Au4AgCuAl2 (#166), +4.5% shear, axes [11-20] and [1-100]; r2SCAN; average nearest-neighbour interatomic distance: 2.652 Å; minimum first-shell distance around Cu: 2.618 Å; longest Cu–X distance (X = first-shell neighbor): 2.751 Å
TiNi4Al5 (#123); mBEEF; density of states within about 0.2 eV of the Fermi energy: 0.464 states/eV per atom
ZrTaAg8 (C2/m); PBEsol; volume per atom: 17.1 A^3/atom
Pt7Ge3Si (#187); HSE06; volume per atom: 15.8 A^3/atom
C6Br6 (#14), -1.5% equibiaxial strain in (100); HSE06+D3; longest C–X distance (X = first-shell neighbor): 1.397 Å; perpendicular strain ε⊥ along the (100) normal: 1.154 %
Li2TlAsS4 (#121); TASK; photon energy at which the absorption coefficient reaches 10 μm⁻¹: 3.836 eV; R(589 nm): 15.38 %; index of refraction at 589 nm: 2.291; imaginary part of the refractive index at 589 nm: 0.000; index of refraction at 193 nm: 2.369; imaginary part of the refractive index at 193 nm: 1.289
GeSi13 (#8), ε_[010] = +1.6%, uniaxial; LAK; hole effective mass (harmonic mean over directions): 0.230 m0
RhNiPt2Al4 (#44); MACE-MPA-0 (machine-learned potential) (remark: doubtful: it relaxed to a cell whose proportions differ from the given one's by over 8%); volume per atom: 13.8 A^3/atom
LaNiSnGe2 (I4mm); rMS-RPBEl (remark: doubtful: it includes the strain energy of another functional's geometry); formation energy per atom: -0.61 eV atom⁻¹
Ca2AlTaO6 (#225), in the unit cell of Sr2AlTaO6; HLE17; median ħω of optical transitions: 7.809 eV
ZrNbCAs (#156); r2SCAN; mass density: 7.356 g/cm3; average nearest-neighbour interatomic distance: 2.385 Å; unit-cell edge length a: 3.395 Å; unit-cell edge length c: 24.52 Å
InGa5P6 (Pmm2); PET-OMat-S (machine-learned potential); polycrystalline shear modulus in the Voigt-Reuss-Hill approximation: 44.17 GPa; modulus of elasticity (Hill average): 110.0 GPa; Poisson's ratio (Voigt–Reuss–Hill average): 0.245; empirical-model Hv: 6.669 GPa; vL (polycrystal): 5.627 km s⁻¹; S-wave velocity of the polycrystalline material: 3.268 km s⁻¹
SrCrF6 (#166); PBEsol; volume per atom: 12.4 A^3/atom [experiment: volume 12.52 Å³/atom (diffraction)]
AlInN2 (P3m1); LDA; calculated E_gap: 1.14 eV [experiment: Al0.5In0.5N (alloy, wurtzite, P63mc): optical gap 2.56 eV (film, sputtered on sapphire, degenerate n-type 10^20-10^21 cm-3, Burstein-Moss shifted)]
Cd3SnZnSe5 (#160); HSE06; density of states within about 0.2 eV of the Fermi energy: 0.100 states/eV per atom
BaCdSeTe (#160); HSE06; volume per atom: 32.2 A^3/atom
Zr8Au4Zn3Hg (#71); LDA (remark: doubtful: it includes the strain energy of another functional's geometry); formation energy per atom: -0.46 eV atom⁻¹
Pt3Al (Pm-3m), -2% biaxial strain in the (111) plane; optB88-vdW; volume per atom: 14.8 A^3/atom
Ta3Ni4 (#139), ε_[100] = -2%, uniaxial; PBEsol+DMFT; largest long-lived d-shell local moment in the paramagnetic state: 0.054 μ_B; maximum equal-time d-shell moment: 1.041 μ_B; m*/m_band: 1.133
wurtzite BeO; PBEsol; hole effective mass (harmonic mean over directions): 1.026 m0
MgCdZn2S4 (#160), -1.5% equibiaxial strain in (0001); r2SCAN; perpendicular strain ε⊥ along the (0001) normal: 1.129 %
Mn2V2Se3S3 (#6), in the unit cell of Co2V2Se3S3; r2SCAN; magnetic moment: 1.13 μB per atom
Mg6MnAs2 (#143); PBEsol+DMFT; largest long-lived d-shell local moment in the paramagnetic state: 3.304 μ_B; maximum equal-time d-shell moment: 3.418 μ_B
Sc5RhPd4 (#123), -1% equibiaxial strain in (100); MACE-MPA-0 (machine-learned potential); volume per atom: 17.8 A^3/atom
CrAs2 (#12); r2SCAN; formation energy per atom: -0.03 eV atom⁻¹
CePt2Zn3 (#191), -3% equibiaxial strain in (0001); PBEsol+SOC; magnetic moment: 0.01 μB per atom
Sb3S4 (R-3m); rVV10+SOC; density of states within about 0.2 eV of the Fermi energy: 0.378 states/eV per atom
NaPuCO5 (#194); HISS; largest local spin magnetic moment μ_spin: 2.434 μ_B
KCN5O2 (Cc), -1% biaxial strain in the (001) plane; HSE06; volume per atom: 14.5 A^3/atom
Ba5Ga (#123); PET-OMat-S (machine-learned potential); lowest Γ-point phonon frequency excluding acoustic modes (imaginary reported as negative): 23.62 cm-1
TaRu3 (#221); PBEsol+SOC; formation energy per atom: -0.18 eV atom⁻¹
YAgMo2O8 (#164); HSE06; calculated E_gap: 5.06 eV